In3Pu in Pm-3m
functional: LDA
remark: not the ground state
volume per atom: 23.1 Å³ per atom

PtRh3V2 in Cmmm
functional: GGA-PBEsol
electronic density of states near the Fermi level (within about 0.2 eV): 0.973 states/eV per atom

ZnNiC4N4 in P42/mcm, at 3 GPa
functional: r²SCAN
theoretical electronic band gap: 3.31 eV

MnHf2S4 in C2/m
functional: r²SCAN
electronic density of states near the Fermi level (within about 0.2 eV): 0.317 states/eV per atom
spin polarization near E_F: 2.10 %
largest on-site spin moment: 4.100 μB

Sb4Te3 in R-3m, +3.6% shear strain between [11-20] and [0001]
functional: PET-OMat-S (machine-learned potential)
strain energy per atom: 2.081 meV/atom
shearing stress: 0.571 GPa

inverse Heusler CoFe2Ge, +2% uniaxial strain along [001]
functional: WC
electronic density of states near the Fermi level (within about 0.2 eV): 0.466 states/eV per atom
⟨v_F⟩: 3.810 10⁵ m/s
spin polarization near E_F: 32.87 %
largest on-site spin moment: 2.600 μB

Kr in P63/mmc
functional: r2SCAN+D3(BJ)
volume per atom: 46.3 Å³ per atom

Ag3FeC6N6 in P-31m
functional: r²SCAN
electronic density of states near the Fermi level (within about 0.4 eV): 0.314 states/eV per atom
spin polarization near E_F: -66.00 %
largest on-site spin moment: 0.816 μB

C18H16N2O4 in P-1
functional: HSE06+D3
unit-cell parameter a: 5.736 Å
unit-cell edge length b: 7.938 Å
lattice constant c: 8.779 Å
volumetric mass density: 1.415 g/cc
average distance from each atom to its closest neighbor: 1.121 Å
shortest bond length from C to its first coordination sphere: 1.081 Å
observed: a = 5.741, b = 8.219, c = 8.838 Å (single crystal, 293 K, single-crystal X-ray diffraction, on the paper's own axes)

Nb2ScLuSi2 in Ima2
functional: r²SCAN
electronic density of states near the Fermi level (within about 0.4 eV): 0.679 states/eV per atom

IrBa2C6 in Fm-3m
functional: MS-PBEl
electronic density of states near the Fermi level (within about 0.2 eV): 0.902 states/eV per atom

Au6LaSi2 in P4/mmm, +1.6% biaxial strain in the (001) plane
functional: r2SCAN+rVV10
volume per atom: 18.6 Å³ per atom

Cu7Ni3 in C2/m
functional: vdW-DF2
electronic density of states near the Fermi level (within about 0.2 eV): 0.550 states/eV per atom

Cd3Mg2S4Se in I-4m2
functional: HSE
theoretical E_g^dir: 2.774 eV

Ga4Pd2Cu2Y3 in Cm, +1.5% biaxial strain in the (001) plane
functional: GGA-PBEsol
electronic density of states near the Fermi level (within about 0.4 eV): 0.604 states/eV per atom
strain energy per atom: 2.867 meV/atom
mean in-plane stress σ_∥ (positive = tensile): 1.697 GPa

PbGeSi in P-3m1, on the lattice of SnGeSi
functional: rMS-RPBEl
electronic density of states near the Fermi level (within about 0.2 eV): 0.363 states/eV per atom